* hexagonal SnNaP (space group No. 186): LDA lattice constant a 3.828 Å, unit cell dimension c 11.39 Å, ρ 3.969 g/cm³, average nearest-neighbor distance 2.681 Å [lab value: a = 3.882, c = 11.68 Å (298 K, powder XRD)]
* monoclinic Pd2GeSi (space group No. 11), (001) in-plane biaxial strain of +1.2%: PBEsol lattice constant a 5.734 Å, b-axis length 3.515 Å, unit cell dimension c 6.098 Å, ρ 8.471 g/cm³, average nearest-neighbor distance 2.458 Å, d_min(Pd–first shell) 2.431 Å
* orthorhombic Ta2AsP (space group No. 44): PBE lattice constant a 3.378 Å, b-axis length 3.418 Å, unit cell dimension c 11.59 Å, ρ 11.61 g/cm³, average nearest-neighbor distance 2.559 Å, d_min(As–first shell) 2.610 Å
* TiPt3Se8 (space group C2/m): r2SCAN+D3(BJ) lattice constant a 23.00 Å, b-axis length 3.687 Å, unit cell dimension c 6.343 Å, ρ 8.107 g/cm³, average nearest-neighbor distance 2.520 Å, conventional unit-cell parameter β 105.6 deg